Calculations on sodium phosphide (Pm-3m) with PBEsol yield a c44 of 2.45 GPa, a Poisson's ratio (Voigt–Reuss–Hill average) of 0.297, a longitudinal acoustic velocity (polycrystalline average) of 4.737 km/s, a vt (polycrystal) of 2.545 km/s and a Debye temperature (elastic) of 245.9 K.

With HSE06, we obtain for NiMn2O8 (P-3) (spins parallel) a largest on-site spin moment of 1.573 Bohr magnetons.

With EAM (force field), we obtain for CoAg (R-3m) a volume of 14.3 Å3/atom.

With PBEsol, we obtain for CuCoFe2B4 (Imm2) (-0.8% uniaxial strain along [100]) a cell parameter a of 2.875 Å, a b lattice parameter of 2.985 Å, a c of 14.61 Å, a ρ_calc of 7.348 g/cm³, an avg. NN distance rNN of 1.939 Å and a distance from iron to the closest atom in its first coordination shell of 2.000 Å.

Calculations on calcium iridate (P6_322) (+1% biaxial strain in the (0001) plane) with r2SCAN yield a volume of 13.7 Å3/atom. In experiments on unstrained CaIrO3 (Cmcm), the volume is 11.30 Å³/atom (100 K, diffraction).

Calculations on NbK2Br4I2 (I4/mmm) with PBEsol yield a volume of 33.4 Å3/atom.

With LDA, we obtain for FeHfBa2O6 (Fm-3m) a density of states N(E) averaged over approximately EF ± 0.2 eV of 0.387 states/eV per atom, an electron spin polarization in an energy window around EF of -99.55 % and a largest on-site spin moment of 1.627 Bohr magnetons.

Calculations on LuCoF5 (C2/c) with PBEsol yield a largest on-site spin moment of 2.626 Bohr magnetons.